DFT results

- KBe4F9 (space group P-6c2, no. 188): r2SCAN0 calculated band gap 11.1 eV
- LiSbS2 (space group Pnma, no. 62): HSE calculated band gap 2.4 eV
- CsTmO2 (space group R-3m, no. 166): HSE (remark: 4f levels left out) calculated band gap 3.9 eV
- Sr6Lu17AgO32 (space group Pm): HSE calculated band gap 4.6 eV
- BiO(IO3) (bismuth oxide iodate) (space group P21, no. 4): HSE calculated band gap 4.0 eV; vs measured: BiO(IO3) (Pca21): band gap 3.0 eV (powder, UV-vis diffuse reflectance)
- Pt5Si2 (space group I4/mmm, no. 139): r²SCAN calculated band gap 0.0 eV
- Na2Pb2O3 (space group I213, no. 199): DD-r2SCANH with spin-orbit coupling calculated band gap 1.7 eV
- L12 VNi3 (space group Pm-3m): r²SCAN calculated band gap 0.0 eV
- MnSO4 (space group Fdd2): r2SCAN+U calculated band gap 4.7 eV
- Mg2SeS (space group R-3m): an optimally tuned hybrid with spin-orbit coupling calculated band gap 3.5 eV
- LuGaO3 (space group C2/m): HSE calculated band gap 4.7 eV
- titanite-type CaAlTaO5: r2SCANh calculated band gap 5.4 eV